First-principles data

| crystal | symmetry | experiment | functional | mean atomic volume [Å3/atom] |
|---|---|---|---|---|
| YRh2Zn3 | Pmma | - | DFT-PBEsol | 16.1 |
| HgI2 | Pna2_1, #33 | HgI2 (P42/nmc): volume 39.67 Å³/atom (200 K, diffraction) | r²SCAN+rVV10 | 40.1 |
| WRu2B5 | P3m1, #156 | - | DFT-r2SCAN | 9.4 |
| stishovite (SiO2) | P4_2/mnm, #136 | volume 7.75 Å³/atom (diffraction) | DFT-r2SCAN | 7.7 |
| Li3Pd2Br7 | P-1 | - | r²SCAN+rVV10 | 22.9 |
| ReTc3 | P6_3/mmc, #194 | - | DFT-r2SCAN | 14.3 |
| Sr2UN3Br | P2_1/c, #14 | - | DFT-r2SCAN | 19.9 |
| Tl5Te2Br | I4/mcm | - | DFT-PBEsol | 31.7 |